{"formula": "Na2TaBiO6", "sg": "R3", "case": "+1.6% biaxial strain in the (0001) plane, other dimensions held", "xc": "PBEsol", "remark": "without LO-TO splitting", "maximum zone-center phonon frequency (no LO-TO splitting) [cm⁻¹]": 774}
{"formula": "Cs2KMoCl6", "sg": "No. 225", "xc": "PBEsol", "remark": "without LO-TO splitting", "maximum zone-center phonon frequency (no LO-TO splitting) [cm⁻¹]": 314}
{"formula": "TaIrZn", "sg": "No. 44", "xc": "HSE06", "remark": "without LO-TO splitting", "maximum zone-center phonon frequency (no LO-TO splitting) [cm⁻¹]": 234}
{"formula": "Ti3Mo3Ge2Si", "sg": "P-62m", "case": "-2% uniaxial strain along [0001]", "xc": "PBEsol", "remark": "without LO-TO splitting", "maximum zone-center phonon frequency (no LO-TO splitting) [cm⁻¹]": 458}
{"formula": "CoRh2Ir", "sg": "No. 119", "xc": "r2SCAN", "remark": "without LO-TO splitting", "maximum zone-center phonon frequency (no LO-TO splitting) [cm⁻¹]": 247}
{"formula": "Cr7Ge", "sg": "No. 200", "xc": "HSE06", "remark": "without LO-TO splitting", "maximum zone-center phonon frequency (no LO-TO splitting) [cm⁻¹]": 337}
{"formula": "SrIrZn2", "sg": "No. 160", "case": "biaxially strained by -3% in the (0001) plane", "xc": "r2SCAN", "remark": "without LO-TO splitting", "maximum zone-center phonon frequency (no LO-TO splitting) [cm⁻¹]": 263}
{"formula": "GaB2As2Sb", "sg": "I-4m2", "xc": "PET-OMAD-S (machine-learned potential)", "remark": "without LO-TO splitting", "maximum zone-center phonon frequency (no LO-TO splitting) [cm⁻¹]": 613}
{"formula": "A-type Y2O3", "xc": "LDA", "remark": "without LO-TO splitting", "maximum zone-center phonon frequency (no LO-TO splitting) [cm⁻¹]": 520, "measured": "Y2O3 (Ia-3): highest zone-centre phonon 592 cm⁻¹ (powder, Raman)"}
{"formula": "InGa3P3Sb", "sg": "Pm", "case": "+6.75% shear strain between [010] and [100]", "xc": "MACE-MPA-0 (machine-learned potential)", "remark": "without LO-TO splitting", "maximum zone-center phonon frequency (no LO-TO splitting) [cm⁻¹]": 327}
{"formula": "Ti2PtPd", "sg": "Cmmm", "xc": "MACE-MPA-0 (machine-learned potential)", "remark": "without LO-TO splitting", "maximum zone-center phonon frequency (no LO-TO splitting) [cm⁻¹]": 253}
{"formula": "ZnCd4S2Te3", "sg": "R3m", "xc": "PBEsol", "remark": "without LO-TO splitting", "maximum zone-center phonon frequency (no LO-TO splitting) [cm⁻¹]": 302}
{"formula": "BaAuH3", "sg": "No. 160", "xc": "LDA", "remark": "without LO-TO splitting", "maximum zone-center phonon frequency (no LO-TO splitting) [cm⁻¹]": 1635}
{"formula": "InGaNAs", "sg": "No. 160", "case": "biaxially strained by -3% in the (0001) plane", "xc": "N12", "remark": "without LO-TO splitting", "maximum zone-center phonon frequency (no LO-TO splitting) [cm⁻¹]": 561}
{"formula": "Hf3PtSe8", "sg": "No. 164", "case": "biaxially strained by -1.6% in the (0001) plane", "xc": "r²SCAN+D3(BJ)", "remark": "without LO-TO splitting", "maximum zone-center phonon frequency (no LO-TO splitting) [cm⁻¹]": 243}
{"formula": "RbMgAsCl6", "sg": "No. 149", "xc": "PET-OMAD-S (machine-learned potential)", "remark": "without LO-TO splitting", "maximum zone-center phonon frequency (no LO-TO splitting) [cm⁻¹]": 314}
{"formula": "PtPbAsO6", "sg": "No. 149", "xc": "PBEsol", "remark": "without LO-TO splitting", "maximum zone-center phonon frequency (no LO-TO splitting) [cm⁻¹]": 646}
{"formula": "YVOSe2", "sg": "No. 12", "case": "at 10 GPa", "xc": "PBEsol", "remark": "without LO-TO splitting", "maximum zone-center phonon frequency (no LO-TO splitting) [cm⁻¹]": 517}
{"formula": "Cs4AuCuAs2", "sg": "No. 12", "xc": "r2SCAN", "remark": "without LO-TO splitting", "maximum zone-center phonon frequency (no LO-TO splitting) [cm⁻¹]": 263}
{"formula": "Zr4PdHg", "sg": "No. 123", "xc": "PBEsol", "remark": "without LO-TO splitting", "maximum zone-center phonon frequency (no LO-TO splitting) [cm⁻¹]": 214}
{"formula": "HfTeSe", "sg": "No. 12", "xc": "r²SCAN+D3(BJ)", "remark": "without LO-TO splitting", "maximum zone-center phonon frequency (no LO-TO splitting) [cm⁻¹]": 206}
{"formula": "RhNiAl2", "sg": "Cmmm", "xc": "HSE06", "remark": "doubtful: it relaxed to a cell whose proportions differ from the given one's by over 8%; without LO-TO splitting", "maximum zone-center phonon frequency (no LO-TO splitting) [cm⁻¹]": 380}
{"formula": "In3Al3Sb2As4", "sg": "No. 156", "case": "at 3 GPa", "xc": "PBEsol", "remark": "without LO-TO splitting", "maximum zone-center phonon frequency (no LO-TO splitting) [cm⁻¹]": 381}
{"formula": "PbGe3Si", "sg": "No. 44", "case": "ε_[010] = +1.5%, uniaxial", "xc": "PBEsol", "remark": "without LO-TO splitting", "maximum zone-center phonon frequency (no LO-TO splitting) [cm⁻¹]": 418}
{"formula": "MgMoN2", "sg": "P63/mmc", "case": "+4.5% biaxial strain in the (10-10) plane, other dimensions held", "xc": "HSE06", "remark": "without LO-TO splitting", "maximum zone-center phonon frequency (no LO-TO splitting) [cm⁻¹]": 745}
{"formula": "AlSnTe3", "sg": "No. 162", "case": "+2% biaxial (0001) strain at constant perpendicular cell length", "xc": "LDA", "remark": "without LO-TO splitting", "maximum zone-center phonon frequency (no LO-TO splitting) [cm⁻¹]": 266}
{"formula": "B2 RhZr", "xc": "HSE12s", "remark": "without LO-TO splitting", "maximum zone-center phonon frequency (no LO-TO splitting) [cm⁻¹]": 152}
{"formula": "ZnHfN2", "sg": "R-3m", "xc": "LDA", "remark": "without LO-TO splitting", "maximum zone-center phonon frequency (no LO-TO splitting) [cm⁻¹]": 653}
{"formula": "Ag2CdGeS2Te2", "sg": "No. 42", "xc": "PET-OMat-S (machine-learned potential)", "remark": "without LO-TO splitting", "maximum zone-center phonon frequency (no LO-TO splitting) [cm⁻¹]": 299}
{"formula": "WPtAu", "sg": "No. 129", "xc": "MACE-MPA-0 (machine-learned potential)", "remark": "without LO-TO splitting", "maximum zone-center phonon frequency (no LO-TO splitting) [cm⁻¹]": 163}
{"formula": "ScInAlN3", "sg": "No. 156", "case": "at 2 GPa", "xc": "PBEsol", "remark": "without LO-TO splitting", "maximum zone-center phonon frequency (no LO-TO splitting) [cm⁻¹]": 669}
{"formula": "BaBe2P2", "sg": "P-3m1", "xc": "PBEsol", "remark": "without LO-TO splitting", "maximum zone-center phonon frequency (no LO-TO splitting) [cm⁻¹]": 510}